First-principles data

| crystal | symmetry | case | observed | theory | remark | result |
|---|---|---|---|---|---|---|
| PdNi3Si4 | #6 | (001) plane strained biaxially by +1.5% | - | DFT-PBEsol | - | calculated energy band gap 0.00 eV |
| Li6CdO4 | #137 | - | - | DFT-PBE | - | ρ 3.255 g cm⁻³; average nearest-neighbor distance 1.963 Å; unit-cell parameter a 6.824 Å; cell length c 4.777 Å; Cd-site bond length averaged over the 4 nearest neighbours 2.210 Å |
| SiC | #166 | under uniaxial strain of +1.6% in the [11-20] direction | unstrained SiC (24-layer polytype, R3m): volume 10.37 Å³/atom (diffraction) | GFN1-xTB (tight binding) | - | volume 11.8 A^3/atom |
| MnCo2 | P-3m1 | at 7.5 GPa | - | DFT (LDA) | - | unit-cell parameter a 2.376 Å; cell length c 5.839 Å; ρ 10.05 g cm⁻³; average nearest-neighbor distance 2.364 Å; shortest Mn–neighbor distance in the first coordination shell 2.364 Å; d_max from Mn to its first coordination shell 2.376 Å |
| ZnTiWO6 | #8 | under uniaxial strain of -1% in the [100] direction | - | DFT (LDA) | doubtful | directional harmonic mean hole mass ⟨1/mh*⟩⁻¹ 1.867 m_0 |
| AgGaO2 | R3m | - | - | DFT-PBE | - | unit-cell parameter a 3.010 Å; cell length c 18.57 Å; ρ 7.162 g cm⁻³; average nearest-neighbor distance 2.060 Å |
| BaTe3 | #113 | - | - | DFT-PBE | - | lowest Γ-point phonon frequency excluding acoustic modes (imaginary reported as negative) 28.66 cm⁻¹ |
| Tl6NbAsSe8 | #215 | (001) plane strained biaxially by -1% | - | DFT-PBE | - | electron band mass 0.38 m_0 |
| cubic AlN | #216 | (001) plane strained biaxially by +1.6% | unstrained AlN (P63mc): volume 10.43 Å³/atom (diffraction) | DFT (r2SCAN) | - | volume 10.6 A^3/atom |
| VWGe2Si2 | #123 | - | - | optB88-vdW | - | DOS near EF (about ±0.2 eV) 0.368 states/eV per atom |
| Pd3Pt5 | #139 | - | - | PET-OMat-S (machine-learned potential) | - | arithmetic mean of the Voigt and Reuss shear moduli 44.15 GPa; E_VRH 124.0 GPa; elastic stiffness c11 296.1 GPa; elastic stiffness c12 154.3 GPa; elastic stiffness c13 196.2 GPa; elastic stiffness c33 244.8 GPa |
| Pt6GeSb | #107 | - | - | PET-OMAD-S (machine-learned potential) | - | arithmetic mean of the Voigt and Reuss shear moduli 34.92 GPa; E_VRH 98.82 GPa; elastic stiffness c11 238.9 GPa; elastic stiffness c12 222.0 GPa; elastic stiffness c13 158.0 GPa; elastic stiffness c33 216.5 GPa |
| Si2GeO6 | #21 | (010) plane strained biaxially by +2% | - | PBE+D3(BJ) | doubtful | directional harmonic mean hole mass ⟨1/mh*⟩⁻¹ 3.608 m_0 |
| Ta2CrC3 | #71 | - | - | SevenNet-0 (machine-learned potential) | - | volume 10.6 A^3/atom |
| InGa2AlP4 | #8 | - | - | HSE06@PBE | - | calculated direct band gap 2.215 eV |
| TiTaS2Te2 | - | sheet, -2% biaxial strain in its plane | - | DFT-PBE | - | work function Φ 4.49 eV |
| A-site-ordered perovskite BaLaCo2O6 | P4/mmm | - | - | DFT-PBE | - | DOS near EF (about ±0.2 eV) 0.823 states/eV per atom; near-EF spin polarization -75.71 %; largest local magnetic moment (spin contribution) 1.713 μB |
| ZnGaPS | R3m | - | - | DFT-PBEsol | without LO-TO splitting | ω_max(Γ) 372 cm⁻¹ |
| In4PSb3 | P3m1 | +1.6% biaxial strain in the (0001) plane | - | DFT-PBEsol | - | volume 33.0 A^3/atom |
| Hf2Zr2CN3 | #160 | - | - | PET-OMat-S (machine-learned potential) | - | K0 236 GPa |
| WMoSe2Te2 | #156 | - | - | DFT (LDA) | - | calculated direct band gap 0.494 eV |
| AuZn | #227 | - | - | PET-OMat-S (machine-learned potential) | without LO-TO splitting | ω_max(Γ) 130 cm⁻¹ |
| ordered TiGe0.25Si1.75 | #5 | uniaxial ε_[001] = +3%, ε⊥ = 0 | - | DFT-PBEsol | - | total energy per atom referenced to zero strain 11.44 meV atom⁻¹; σ_uniaxial (tensile > 0) 8.580 GPa |
| Fe5Co3Pd2 | #123 | - | - | DFT-PBEsol | - | DOS near EF (about ±0.2 eV) 0.820 states/eV per atom; near-EF spin polarization -64.72 %; largest local magnetic moment (spin contribution) 2.977 μB |
| K2BiNbO6 | Fm-3m | on the lattice of K2TaNbO6 | - | DFT-PBEsol | - | calculated energy band gap 1.27 eV |
| Cu6GaSi | #25 | - | - | PBEsol+D3(BJ) | doubtful: it includes the strain energy of another functional's geometry | ΔHf -0.15 eV per atom |
| FePtPd | #156 | - | - | revPBE | not the ground state | net magnetic moment μ 1.24 μ_B/atom |
| rutile-type ZrO2 | - | (100) plane strained biaxially by +1.2% | - | DFT-PBE | - | total energy per atom referenced to zero strain 3.130 meV atom⁻¹; mean in-plane stress (negative in compression) 3.340 GPa |
| GeBiSbSe4 | #119 | - | - | optB88-vdW | - | calculated energy band gap 0.00 eV |
| ordered Zr0.5Ti0.5O2 | #11 | - | - | RPBE | doubtful: it relaxed to a cell whose proportions differ from the given one's by over 8% | volume 12.3 A^3/atom |
| NiVTe4 | #11 | uniaxial ε_[010] = +2.4%, ε⊥ = 0 | - | MACE-MPA-0 (machine-learned potential) | - | total energy per atom referenced to zero strain 2.500 meV atom⁻¹; σ_uniaxial (tensile > 0) 1.292 GPa |
| NiSnBi2O8 | #12 | - | - | DFT (LDA) | doubtful: a missing or small moment may come from starting with too little spin, or none | DOS near EF (about ±0.4 eV) 0.417 states/eV per atom |